rev-vdW-DF2 run on ordered Mg0.5Zn0.5S0.5Se0.5 in P3m1 finished: theoretical min. direct gap = 1.774 eV
PBE run on Ag5NCl2 in R-3m finished: electronic density of states near the Fermi level (within about 0.2 eV) = 0.226 states/eV per atom
PBE run on V3RuPd2As3 in Cm finished: maximum spin magnetic moment on a single atom = 1.690 Bohr magnetons
PBEsol run on Ru2BiAsO6 in R3, external pressure of 6 GPa finished: ΔV/V = -4.162 %
PBE run on monoclinic HfO2 finished: volume per atom = 11.7 Å3/atom [measured: volume 11.53 Å³/atom (diffraction)]
AM05 run on Sn2Ni3Sb2 in C2/m, strained +2.25% in shear between [010] and [100] finished: electronic density of states near the Fermi level (within about 0.2 eV) = 0.433 states/eV per atom
r2SCAN run on MgSnCdO3 in P4mm finished: CBM effective mass = 0.38 m₀
revTPSS run on rock-salt HoAs (remark: not the ground state) finished: electronic density of states near the Fermi level (within about 0.2 eV) = 0.471 states/eV per atom, mean magnitude of the group velocity on the Fermi surface = 1.399 10⁵ m/s, spin polarisation near the Fermi level = -65.68 %, maximum spin magnetic moment on a single atom = 3.749 Bohr magnetons
PBE run on Ti2HfCN2 in P3m1 finished: a-axis lattice constant = 3.115 Å, unit cell dimension c = 7.574 Å, D_calc = 8.197 g/cm3, average distance from each atom to its closest neighbor = 2.174 Å, d_min(C–first shell) = 2.171 Å, maximum first-shell C–neighbour separation r_max = 2.242 Å
PBEsol run on TlCe3 in Pm-3m finished: theoretical band-gap energy = 0.00 eV
vdW-DF run on rutile TiO2, strained +5.4% in shear between [110] and [001] finished: theoretical min. direct gap = 1.730 eV [measured: unstrained TiO2 (rutile, P42/mnm): smallest direct gap 3.2 eV]
PBEsol run on WMo in Pmmm, -3% biaxial strain in the (100) plane finished: volume per atom = 15.0 Å3/atom